Compound	Space group	System	Method	Remark	Result	expt.
tetragonal lithium magnesium platinum germanide (LiMg$_{2}$Pt$_{2}$Ge$_{2}$)	P$\bar{4}$m2, #115	wavelength: 633, thickness: 10	GGA-PBEsol	-	yellowness b* 22; chroma C* 39; share of sunlight that a flat surface absorbs 32 %; transmittance of daylight through a film 10 nm thick 71 %; width of the hyperbolic range of photon energy 0.00 eV; contrast of the reflectance between polarisations at 633 nm 2 points	-
monoclinic P2 Sb1 Se6 Tl1	P2$_{1}$, #4	-	r²SCAN+rVV10	-	calculated band gap 1.68 eV	band gap = 1.68 eV (powder, diffuse reflectance)
KScF4	Cmcm	-	GGA-PBEsol	-	net moment 0.00 μB/atom	-
tetragonal Mg-Hg-Ga compound Mg$_{5}$Hg$_{3}$Ga$_{2}$	P4/mmm, #123	-	r²SCAN	-	net moment 0.00 μB/atom	-
hexagonal Ba3 O9 Te2	P6$_{3}$/mmc, #194	-	r²SCAN	without LO-TO splitting	top optical phonon 765 cm-1	-
Li2AgSb	F-43m	-	r²SCAN	-	electronic permittivity 15.25	-
hexagonal Li-Ir-Pt compound Li$_{2}$IrPt	P$\bar{6}$m2, #187	-	r²SCAN	-	density 12.44 g/cm³; cohesive energy 4.43 eV/atom; states at Fermi level 0.50 per eV per atom	-
trigonal ThK<sub>2</sub>I<sub>6</sub>	P-31m, #162	-	HSE	-	calculated band gap 4.26 eV	-